| crystal | symmetry | case | expt. | functional | remark | result |
|---|---|---|---|---|---|---|
| monoclinic CdMn2ZnSe4 | Pm, no. 6 | - | - | GGA-PBE | not the ground state | magnetic moment 1.25 Bohr magnetons per atom |
| rock salt SnP | Fm-3m, no. 225 | uniaxial [001] strain of -4.5% | - | PBE+D3(BJ) | doubtful | total energy per atom referenced to zero strain 28.55 meV atom⁻¹ |
| trigonal InBSb2 | P3m1, no. 156 | - | - | GGA-PBE | - | mean atomic volume 26.5 Å³/atom |
| monoclinic W2Mo2BP | P2_1, no. 4 | uniaxial [100] strain of +1% | - | optB88-vdW | - | DOS within ~0.4 eV of EF 0.560 states/eV per atom |
| RuTaAg2 | Imm2 | at 3 GPa | - | r²SCAN | - | mean atomic volume 15.9 Å³/atom |
| rhombohedral Li2SnMoO6 | R-3, no. 148 | ε_biax = -1.5% in the (0001) plane | - | PET-OMAD-S (machine-learned potential) | - | total energy per atom referenced to zero strain 3.474 meV atom⁻¹; mean in-plane stress σ∥ (positive = tensile) -2.788 GPa |
| BeZnS2 | P3m1 | - | - | optB88-vdW | - | mean atomic volume 17.4 Å³/atom |
| ZnHgSeTe | R3m | -1.5% biaxial strain in the (10-10) plane | - | PET-MAD-S 1.6 (machine-learned potential) | - | mean atomic volume 28.5 Å³/atom |
| trigonal K2Co2Si2O7 | P-31m, no. 162 | - | - | r²SCAN | - | maximum spin magnetic moment on a single atom 2.710 Bohr magnetons |
| Zn3CTe | Pmmm | at 8 GPa | - | LDA | - | lattice parameter a 3.228 angstrom; lattice parameter b 3.761 angstrom; c lattice constant 6.257 angstrom; crystallographic density Dx 7.339 g/cm³; mean nearest-neighbour (NN) spacing 2.105 angstrom; shortest Te–neighbor distance in the first coordination shell 2.628 angstrom |
| D022 VPd3 | I4/mmm | - | - | GGA-PBE | not the ground state | DOS within ~0.2 eV of EF 0.853 states/eV per atom; average band velocity magnitude at EF 2.851 10⁵ m/s; degree of spin polarisation around EF 34.75 %; maximum spin magnetic moment on a single atom 0.625 Bohr magnetons; direction-averaged Drude plasma frequency 4.060 eV; in-plane Drude plasma frequency 4.306 eV |
| brizziite (NaSbO3) | - | - | - | GGA-PBE | without LO-TO splitting | ω_max(Γ) 621 cm^-1 |
| wurtzite InN | - | - | C12 = 104 GPa (298 K); InN (P63mc): C11 = 225 GPa (film, grazing-incidence inelastic x-ray scattering), C13 = 108 GPa (film, grazing-incidence inelastic x-ray scattering), C33 = 265 GPa (film, grazing-incidence inelastic x-ray scattering) | GFN1-xTB (tight binding) | - | arithmetic mean of the Voigt and Reuss shear moduli 28.55 GPa; VRH-averaged elastic modulus E 76.20 GPa; elastic tensor component C11 118.8 GPa; elastic tensor component C12 56.96 GPa; elastic tensor component C13 52.32 GPa; elastic tensor component C33 130.8 GPa |
| orthorhombic NbCo2NiSi2 | Pmn2_1, no. 31 | - | - | GGA-PBEsol | - | ΔHf -0.59 eV/atom |
| hexagonal GaP | P-6m2, no. 187 | - | - | MS2 | - | DOS within ~0.2 eV of EF 0.344 states/eV per atom; E − E(R-3m) 421.6 meV atom⁻¹ |
| trigonal Mo2Ni | P-3m1, no. 164 | - | - | GGA-PBEsol | - | ΔHf 0.26 eV/atom |
| hexagonal CoGe | P6_3/mmc, no. 194 | - | CoGe (Ni3Sn4 type, C2/m): density = 8.24 g/cm³ (pycnometric) | LDA | - | crystallographic density Dx 8.515 g/cm³; mean nearest-neighbour (NN) spacing 2.348 angstrom; lattice parameter a 3.440 angstrom; c lattice constant 5.007 angstrom; closest interatomic contact involving cobalt 2.348 angstrom |
| rhombohedral ordered CdSe0.5Te0.5 | R-3m, no. 166 | [1-100], [0001] shear strain component = +3% | - | GGA-PBEsol | - | DOS within ~0.2 eV of EF 0.324 states/eV per atom; average band velocity magnitude at EF 4.670 10⁵ m/s; total energy per atom referenced to zero strain 2.359 meV atom⁻¹; tangential stress 1.011 GPa |
| orthorhombic Cs2Pt3S2Se2 | Fmm2, no. 42 | (001) biaxial strain, ε∥ = +2%, ε⊥ = 0 | - | GGA-PBEsol | doubtful | electron band mass 1.01 mₑ |
| beta-Si3N4 | P63/m | +2.4% uniaxial strain along [0001], other dimensions held | - | GGA-PBE | doubtful | total energy per atom referenced to zero strain 9.459 meV atom⁻¹ |
| tetragonal WSiGe2 | P-4m2, no. 115 | - | - | r²SCAN | - | ΔHf 0.94 eV/atom |
| cubic MnAg2Sn | Fm-3m, no. 225 | - | - | GGA-PBEsol | - | softest optical mode frequency at q = 0 (negative if unstable) 103.1 cm^-1 |
| orthorhombic Ag2Se | Cmce, no. 64 | - | - | GGA-PBEsol | - | DOS within ~0.4 eV of EF 0.111 states/eV per atom; E − E(Cmcm) 8.51 meV atom⁻¹ |
| orthorhombic Cs2LiVO4 | Cmc2_1, no. 36 | - | - | GGA-PBEsol | - | electron band mass 3.68 mₑ |
| La2O2Se | P-3m1 | -1% biaxial strain in the (0001) plane | - | HSE06@PBE | - | theoretical lowest direct bandgap 3.861 eV |
| hexagonal ScAl2P2As | P-6m2, no. 187 | - | - | PBE+D3(BJ) | - | crystallographic density Dx 2.694 g/cm³; mean nearest-neighbour (NN) spacing 2.432 angstrom; lattice parameter a 4.190 angstrom; c lattice constant 9.560 angstrom; avg. NN distance at the Al site (4 neighbors) 2.463 angstrom |
| zinc blende SiC | - | - | band gap = 2.2 eV (3C, bulk) | GW (G0W0@LDA) | - | theoretical band-gap energy 2.26 eV |
| InGaPSb | P3m1 | - | - | PBE+D2 | - | DOS within ~0.2 eV of EF 0.165 states/eV per atom; average band velocity magnitude at EF 3.397 10⁵ m/s |
| GaAl2Sb3 | I-4m2 | -0.5% uniaxial strain along [001] | - | MACE-MPA-0 (machine-learned potential) | - | softest optical mode frequency at q = 0 (negative if unstable) 59.64 cm^-1 |
| rock salt PbS | - | - | volume = 25.98 Å³/atom (200 K, diffraction) | r²SCAN | - | mean atomic volume 26.7 Å³/atom |
| NiAs-type MoN | - | uniaxial [11-20] strain of +2% | unstrained MoN (P63mc): volume = 10.01 Å³/atom (diffraction) | GGA-PBEsol | - | mean atomic volume 9.9 Å³/atom |
| tetragonal BaSrZr2O6 | P4/mmm, no. 123 | ε_biax = +0.75% in the (001) plane | - | GGA-PBE | - | theoretical lowest direct bandgap 3.484 eV |